DFT results

tetragonal F<sub>4</sub>KLa (space group #141); DFT-r2SCAN; volume: 17 Å³/atom
trigonal B<sub>7</sub>Be<sub>2</sub>N<sub>7</sub>Te<sub>2</sub> (space group #143); DFT-r2SCAN; volume: 13 Å³/atom
Zr11Rh4B25 (space group P-3m1); DFT-r2SCAN; volume: 10 Å³/atom
La2AgSb3O11 (space group Pn-3); DFT-PBEsol; volume: 13 Å³/atom
orthorhombic ordered AlSb<sub>0.5</sub>As<sub>0.5</sub> (space group #31); r²SCAN+rVV10; volume: 26 Å³/atom
monoclinic K<sub>3</sub>S<sub>15</sub>Sc<sub>10</sub> (space group #12); DFT-r2SCAN; volume: 23 Å³/atom
orthorhombic ordered Hf<sub>0.5</sub>Ti<sub>0.5</sub>TaMoPb (space group #65); DFT-PBEsol; volume: 20 Å³/atom
orthorhombic Ho<sub>2</sub>Pt (space group #62); DFT-r2SCAN; volume: 24 Å³/atom
La7Ni8InO16(O2)8 (space group P1); r²SCAN+U; volume: 13 Å³/atom
tetragonal AgSe<sub>2</sub>Tm (space group #113); DFT-r2SCAN; volume: 24 Å³/atom
tetragonal Co<sub>2</sub>Pd<sub>2</sub>Ta<sub>3</sub> (space group #139); DFT-r2SCAN; volume: 15 Å³/atom
Li4Cu2SbAsS8 (space group Cm); DFT-r2SCAN; volume: 20 Å³/atom
cubic O<sub>7</sub>Sr<sub>2</sub>Ta<sub>2</sub> (space group #227); DFT-r2SCAN; volume: 14 Å³/atom [experiment: O7Sr2Ta2 (Cmc21): volume = 13.84 Å³/atom (diffraction)]
BaZnGaO (space group P4/nmm); DFT-r2SCAN; volume: 19 Å³/atom
monoclinic Ga<sub>4</sub>TaZr (space group #12); DFT-r2SCAN; volume: 17 Å³/atom
KCu2PS4 (space group Pbcm), no spin; DFT-r2SCAN; volume: 23 Å³/atom